{"formula": "In5Te6", "sg": "C2/m", "xc": "PBEsol", "cell length a [Å]": 7.369, "cell length b [Å]": 12.80, "lattice parameter c [Å]": 7.421, "mass density [g cm⁻³]": 6.760, "⟨dNN⟩ [Å]": 2.987, "conventional unit-cell parameter β [°]": 109.9}
{"formula": "TiHf2VO8", "sg": "C222", "case": "(100) biaxial strain, ε = +1%", "xc": "HSE12", "maximum local spin moment [Bohr magnetons]": 0.882}
{"formula": "TiNb2In", "sg": "P42/mmc", "xc": "HSE06", "lowest zone-center optical phonon frequency (negative if imaginary) [cm⁻¹]": 64.58}
{"formula": "BaAuF5", "sg": "P-1", "xc": "HSE06", "remark": "doubtful: it includes the strain energy of another functional's geometry", "enthalpy of formation [eV per atom]": -2.36}
{"formula": "Se2Cl", "sg": "C2/m", "xc": "rev-vdW-DF2", "volume [Å³/atom]": 25.6}
{"formula": "Sc3Fe2Au", "sg": "P4/mmm", "xc": "PBEsol", "elastic modulus C44 [GPa]": 44.34, "Voigt-Reuss-Hill Poisson ratio ν_VRH": 0.326, "polycrystalline longitudinal sound velocity [km/s]": 4.971, "transverse sound velocity vt of the polycrystalline aggregate [km/s]": 2.527, "Debye temperature from elastic constants [K]": 335.8}
{"formula": "BaPbAu2As2", "sg": "P-3m1", "xc": "PET-OMAD-S (machine-learned potential)", "volume [Å³/atom]": 24.8}
{"formula": "TaNb2N3", "sg": "Immm", "case": "at p = 3 GPa", "xc": "r²SCAN", "volume [Å³/atom]": 10.7}
{"formula": "Cs2InSb", "sg": "P21/m", "case": "+1% uniaxial strain along [010]", "xc": "mTASK", "electron effective mass m* [m0]": 1.16}
{"formula": "PtTaSe4", "sg": "C2/m", "xc": "MS-PBEl", "remark": "doubtful: it includes the strain energy of another functional's geometry", "enthalpy of formation [eV per atom]": -0.42}
{"formula": "V4Mo3Ru2", "sg": "P-3m1", "case": "at p = 4 GPa", "xc": "PBEsol", "average DOS within approximately ±0.2 eV of the Fermi level [states/eV per atom]": 0.693}
{"formula": "Ba4Co4SiGe3", "sg": "I4mm", "case": "under biaxial strain of +1% in the (001) plane, other dimensions fixed", "xc": "PBEsol", "average DOS within approximately ±0.4 eV of the Fermi level [states/eV per atom]": 0.815, "E_strain [meV per atom]": 1.587, "average in-plane normal stress (+ tensile, − compressive) [GPa]": 1.026}
{"formula": "beta-CrPO4", "sg": "Cmcm", "case": "spins alternating (001) planes", "xc": "PBEsol", "volume [Å³/atom]": 10.2, "observed": "CrPO4 (Imma): volume 11.74 Å³/atom (diffraction)"}
{"formula": "CsRbSn2O3", "sg": "R-3m", "case": "under +3.6% shear between [1-100] and [0001]", "xc": "HSE06", "calculated VBM–CBM gap [eV]": 1.82}
{"formula": "open-framework Si (Si24)", "case": "under uniaxial strain of -0.8% in the [001] direction", "xc": "PBEsol", "calculated direct band gap [eV]": 0.477, "observed": "unstrained Si (Cmcm): smallest direct gap 1.39 eV (powder, optical absorption edge)"}
{"formula": "Zr27O49", "sg": "P3m1", "xc": "HSE06", "calculated VBM–CBM gap [eV]": 0.41}